When Nb2Mo3Se10 [Cm] (at 1 GPa) is calculated with rVV10, the volume is 21 Å³/atom.
We ran r2SCAN+rVV10 on InSbSe2 [R3m, rhombohedral] and found that its volume is 28 Å³/atom.
When chalcopyrite copper thiogallate (-1% uniaxial strain along [110]) is calculated with CHGNet 0.3.0 (machine-learned potential), the volume is 19 Å³/atom. In the lab, unstrained CuGaS2 (I-42d) shows a volume of 18.72 Å³/atom (diffraction).
We ran PET-OMAD-S+D3(BJ) (machine-learned potential) on TeSe3O8 [Pm, monoclinic] (-1% uniaxial strain along [010]) and found that its volume is 14 Å³/atom.
We ran CAM-B3LYP on GaZnSbS [R3m, rhombohedral] and found that its volume is 25 Å³/atom.
We ran GFN1-xTB (tight binding) on Sn (elemental tin) [Cmcm, orthorhombic] (+1.5% biaxial strain in the (001) plane) and found that its volume is 38 Å³/atom. As measured, unstrained Sn (I41/amd) has a volume of 27.06 Å³/atom (298 K, diffraction).
We ran DFT-PBEsol on GaScZn4O7 [P6_3/mmc, hexagonal] and found that its volume is 12 Å³/atom.
When α′-Ag3In [Pm-3m] is calculated with hybrid DFT (HSE06), the volume is 19 Å³/atom. When it is measured, the volume is 17.79 Å³/atom (diffraction).
When PdLaSi2 [Cmcm, orthorhombic] is calculated with hybrid DFT (HSE06), the volume is 19 Å³/atom.
We ran AM05 on La2SSe2 [C2/m, monoclinic] and found that its volume is 33 Å³/atom.
We ran DFT-PBEsol on In4PAsSb2 [I-42m, tetragonal] and found that its volume is 31 Å³/atom.
When Co2Fe3Pd2 [Imm2, orthorhombic] is calculated with DFT-PBEsol, the volume is 12 Å³/atom.
We ran hybrid DFT (HSE06) on Hg6MgS7 [R3m, rhombohedral] and found that its volume is 26 Å³/atom.
When Sr2Zn3Cd5 [P-4m2] is calculated with BEEF-vdW, the volume is 26 Å³/atom.
When Bi2CN2O2 [P6_3/mmc, hexagonal] is calculated with DFT-PBEsol, the volume is 15 Å³/atom.
We ran PET-OMat-S (machine-learned potential) on UAu2Si2 [P4/nmm] (remark: not the ground state) and found that its volume is 19 Å³/atom.
We ran hybrid DFT (HSE06) on VTiO4 [Pmn2_1, orthorhombic] and found that its volume is 11 Å³/atom.
When PbW3 [Pm-3n, cubic] (+1% biaxial strain in the (111) plane) is calculated with DFT (LDA), the volume is 17 Å³/atom.
We ran DFT-PBEsol on PdWNb6 [I4/mmm, tetragonal] and found that its volume is 17 Å³/atom.
We ran hybrid DFT (HSE06) on ordered Mg0.25Cd0.75Se [C2/m, monoclinic] and found that its volume is 22 Å³/atom.
When Al2Ni4HfSc [P-6m2, hexagonal] is calculated with HSEsol, the volume is 14 Å³/atom.
We ran PET-MAD-S 1.6 (machine-learned potential) on Cu2LiNa2FrP2 [C2/m, monoclinic] (remark: doubtful: it relaxed to a cell whose proportions differ from the given one's by over 8%) and found that its volume is 25 Å³/atom.
We ran DFT-PBEsol on CdTa3N [Cmcm, orthorhombic] and found that its volume is 15 Å³/atom.
When L12 Rh3Ta [Pm-3m, cubic] is calculated with sX-LDA, the volume is 14 Å³/atom. In experiments on it, the volume is 14.38 Å³/atom (diffraction).